MoWSb3 [Cm, #8], at 2 GPa by r²SCAN => lattice constant a 14.53 angstrom, lattice parameter b 3.390 angstrom, lattice parameter c 10.44 angstrom, crystal density 10.22 g/cm^3, average nearest-neighbour interatomic distance 2.714 angstrom, minimum distance from W to its nearest neighbors 2.688 angstrom
ordered In0.2Ga0.8P0.8Sb0.2 [Imm2, #44], +2% biaxial strain in the (001) plane by HSE => lattice constant a 4.069 angstrom, lattice parameter b 20.62 angstrom, lattice parameter c 5.548 angstrom, crystal density 4.560 g/cm^3, average nearest-neighbour interatomic distance 2.429 angstrom, minimum distance from Sb to its nearest neighbors 2.649 angstrom
ordered Hg0.75Cd0.25S0.5Se0.5 [R-3m, #166] by MACE-MPA-0 (machine-learned potential) => minimum optical phonon frequency ω_min at the Γ point (imaginary modes negative) -87.71 cm-1
BaMgTe2 [P4/mmm] by r²SCAN (remark: doubtful: the gap is so narrow that the bands may be inverted) => orientationally averaged effective hole mass (harmonic average) 0.274 m_0
CuCrO2 [P63/mmc, #194], spins 90° spiral by HSE (remark: doubtful: the k-mesh, or the interpolation on it, may be too coarse) => energy relative to the ferromagnetically initialized state -0.066 meV per Cr atom
BaCoGa6 [P4/mmm] by r²SCAN => volume 19.1 Å^3/atom
ordered Hf0.5Zr0.5SSe [Cm, #8] by r2SCAN+rVV10 => volume 24.0 Å^3/atom
C3H3IO2 [Cmce, #64], at 0.5 GPa by vdW-DF-cx => calculated minimum direct band gap 2.603 eV
Sc3Hf2ZrRu3Ir3 [Imm2, #44] by r2SCAN+SOC => calculated electronic band gap 0.00 eV
RuZrNbN2 [R3m], -3% uniaxial strain along [0001], other dimensions held by GGA-PBEsol => electronic density of states near the Fermi level (within about 0.2 eV) 0.586 states/eV per atom, strain energy 15.62 meV per atom, uniaxial stress (+ tensile, − compressive) -13.78 GPa
Li2MgSnS4 [I-4] by r²SCAN => electron effective mass m* 0.46 m_0
Sr2CuWO6 [C2/m, #12] by r²SCAN => maximum site-projected spin moment 0.693 μB [measured: Sr2CuWO6 (I4/m): ordered moment = 0.57 μB (for Cu, 3 K, high-flux neutron powder diffraction)]
HfTiRuNi [P4mm, #99] by TM => volume 15.0 Å^3/atom
In3B5P6As2 [R3m, #160] by r²SCAN (remark: doubtful: it includes the strain energy of another functional's geometry) => ΔE_f -0.04 eV atom⁻¹
Ca2NbN3 [C2/c, #15], -3% biaxial strain in the (010) plane, other dimensions held by r²SCAN => average nearest-neighbour interatomic distance 2.050 angstrom, minimum distance from Nb to its nearest neighbors 1.861 angstrom, distance from niobium to the furthest atom in its first coordination sphere 2.006 angstrom
ordered Mg0.6Hg0.2Zn0.2S [R3m, #160] by HSE => ΔE_f -1.15 eV atom⁻¹
Ni5Cu3In4 [P3m1], at 4 GPa by r²SCAN => volumetric strain -2.582 %
In2BN2Sb [P3m1] by HSE => electronic density of states near the Fermi level (within about 0.4 eV) 0.095 states/eV per atom
ordered Hf0.5Ti1.5CN [R-3m, #166] by HSE => volume 10.3 Å^3/atom
C18H12Br4 [P-1, #2] by r2SCAN+D3(BJ) (remark: without LO-TO splitting) => maximum zone-center phonon frequency (no LO-TO splitting) 3213 cm-1
CBrN [Pmmn, #59], at 1.5 GPa by DD-r2SCANH => calculated electronic band gap 8.05 eV
Mn2SeTe [P3m1] by HISS (remark: not the ground state; without LO-TO splitting) => maximum zone-center phonon frequency (no LO-TO splitting) 215 cm-1
Mg3BN3 [P4/mmm], -2% biaxial strain in the (001) plane by HSE12s => calculated electronic band gap 1.61 eV
Fe5Ga [P4/mmm, #123], on the lattice of Fe5Si by r²SCAN => electronic density of states near the Fermi level (within about 0.2 eV) 0.551 states/eV per atom, spin polarization P close to the Fermi level -47.26 %, Hill-averaged shear modulus G_H 71.64 GPa, Hill-averaged Young's modulus 191.2 GPa, elastic constant C11 226.9 GPa, elastic constant C12 184.0 GPa